Calculated properties

an O vacancy near the interface of SiO2 on Si(001) (model 2), 1.4 Å into the amorphous SiO2 from interface 1, total charge 0, reaction: Si-Si + H2O → Si-OH + H-Si by r2SCAN + transition-state theory with a kT/h prefactor (remark: one path at one site in one model; the reactants have a lower arrangement; not checked against measurements) -> log10 k$_f$ (k$_f$ in s⁻¹, ZPE-corrected) at 125 °C -2.8, log10 k$_f$ (k$_f$ in s⁻¹, ZPE-corrected) at 400 °C 3.9
loss of H⁺ from the neutral complex [MoOF$_3$(OH)(H$_2$O)] to give [MoO$_2$F$_3$(H$_2$O)]⁻ in water by LC-ωPBE-D3(BJ)/SMD//B3LYP-D4 with no outer waters and a literature proton hydration energy (remark: the same calculation in ωB97M-V/SMD missed its lab check; the method's mean absolute error on like measurements is 4.1 log units) -> pK_a at 25 °C -6.2
OH-terminated amorphous InGaZnO$_4$ (6.9 OH nm⁻²), F atom (bonded to Si; F-Si 1.63 Å; one of 2 alike) of intact adsorbed SiF4, θ = 0.86 nm⁻² by r2SCAN on r2SCAN+rVV10 geometries (remark: one small patch, and a learned potential made the glass; the surface is metastable, as it has a lower form; a bond of the surface opens) -> Bader charge on F in the ground state -0.84 e, q$_{Bader}$(F) with the core hole (hole charge included) -0.01 e, Bader electrons gained by the adsorbate upon core-hole creation (overestimates the charge transfer) 0.13, range (max − min) of F 1s shifts over like atoms in the initial-state approximation 0.66 eV
Mg,Ta-codoped polar orthorhombic HfO$_2$ (Pca2₁) with 6.25% Mg and 12.5% Ta on the cation sites, stress-free, Hf$_{26}$Ta$_4$Mg$_2$O$_{64}$ SQS supercell, one configuration by DFT-r2SCAN (remark: not checked against measurements) -> B$_{VRH}$ 198 GPa, Hill average of the shear modulus, μ$_H$ 109 GPa
clean ($\bar{1}$11)-oriented monoclinic HfO$_2$ surface, surface O atom (bonded to Hf, and to W of the adsorbate; 0.6 Å above the adsorbate-free surface's top heavy atom) beside reacted WF6 (split into F5W (on Hf and O) and F (on Hf)), θ = 0.76 nm⁻² by r2SCAN+rVV10 (remark: other products may be lower) -> O–Hf bond length 2.11 angstrom, length of the O-W bond to the adsorbed species 1.80 angstrom
neutral Cl atom interacting with a neutral Xe atom in vacuum, in the lowest electronic state located by scalar-relativistic r2SCAN -> gap from the lowest to the next electron configuration found with the atoms 0.25 Å apart 0.27 eV, gap from the lowest to the next electron configuration found with the atoms 0.3 Å apart 0.95 eV, gap from the lowest to the next electron configuration found with the atoms 0.35 Å apart 0.22 eV, gap from the lowest to the next electron configuration found with the atoms 0.4 Å apart 0.50 eV, gap from the lowest to the next electron configuration found with the atoms 0.45 Å apart 0.32 eV, gap from the lowest to the next electron configuration found with the atoms 0.6 Å apart 0.21 eV
hydroxylated monoclinic ZrO2(-111), with 4.5 bridging OH per nm², reaction [C5H13O2Si]* + Hf(NMe2)4 → NMe2* + [C5H13O2Si]Hf(NMe2)3* (Hf(NMe2)4 = tetrakis(dimethylamido)hafnium) at a full inhibitor layer of trimethoxy(propyl)silane (bound by Si(nPr)(OMe)3 + H* → SiC5H13O2* + CH4O; 2.3 per nm²), 1.33 nm² cell, gas at 10 Pa by transition-state theory on HSE06-D3(BJ)//r2SCAN+rVV10 (remark: not checked against measurements; from a constrained structure, not a true saddle; the final products' energy is unknown; with estimated vibrations) -> log10 of net reaction events per site per second at 150 °C, disregarding competing reactions -48.7, log10 of net reaction events per site per second at 250 °C, disregarding competing reactions -41.0, log10 of net reaction events per site per second at 350 °C, disregarding competing reactions -35.7
ZrNiAl [P-62m] by DFT-r2SCAN -> lattice parameter a 6.865 angstrom, length of lattice vector c 3.494 angstrom; vs experiment: a = 6.915 Å (X-ray diffraction)
Ti_1 on Cu(100) by transition-state theory on r2SCAN+rVV10 (remark: this method missed its lab check on barriers; the prefactor is assumed, and may be tenfold off) -> adatom-surface atom exchange rate per path at 25 °C 0.0034 s⁻¹, adatom-surface atom exchange rate per path at 100 °C 3.5 s⁻¹, adatom-surface atom exchange rate per path at 250 °C 9700 s⁻¹, adatom-surface atom exchange rate per path at 400 °C 780000 s⁻¹
gas-phase reaction Zr(NMe2)3(OEt) → Zr(NMe2)3 + OEt by a collision-limit estimate on CCSD(T)//PBE0-D3(BJ) (remark: not checked against measurements) -> log10 of an upper bound on the high-pressure rate constant in s⁻¹ at 200 °C -35.0, log10 of an upper bound on the high-pressure rate constant in s⁻¹ at 300 °C -25.5, log10 of an upper bound on the high-pressure rate constant in s⁻¹ at 400 °C -18.9
aqueous species Cr(C$_2$H$_7$NO)(H$_2$O)$_5$³⁺, octahedral, quartet, ligand bound by 1 alcohol O, protonated at amine N; ligand, in any protonation state: ethanolamine by ωB97M-V/SMD//B3LYP-D4 with 12 explicit outer waters -> summed IAO partial charge of the outer waters 0.73 e
(0001) face of ruthenium with 25% of its hcp hollows filled by oxygen in a 2×2 superstructure, P atom (in ClP; bonded to Cl, and to O and 2 Ru of the surface) of reacted PCl3 (split into ClP (on O and Ru) and 2 × Cl (on Ru)), θ = 0.99 nm⁻² by r2SCAN ΔSCF on r2SCAN+rVV10 geometries (remark: not checked against measurements; other products may be lower) -> P 2p3/2 BE shift from P with 3 bonded Cl neighbors in PCl$_3$ vapor (WF of the adsorbate-free surface added) -4.20 eV, P 2p3/2 BE shift due to initial-state effects, relative to P with bonds to 3 Cl in PCl$_3$ vapor, with the adsorbate-free surface's WF added -0.87 eV, core-hole relaxation component of the phosphorus 2p3/2 binding energy shift relative to P bonded to 3 Cl in an isolated PCl$_3$ molecule, vacuum-aligned by adding the work function of the adsorbate-free slab -3.33 eV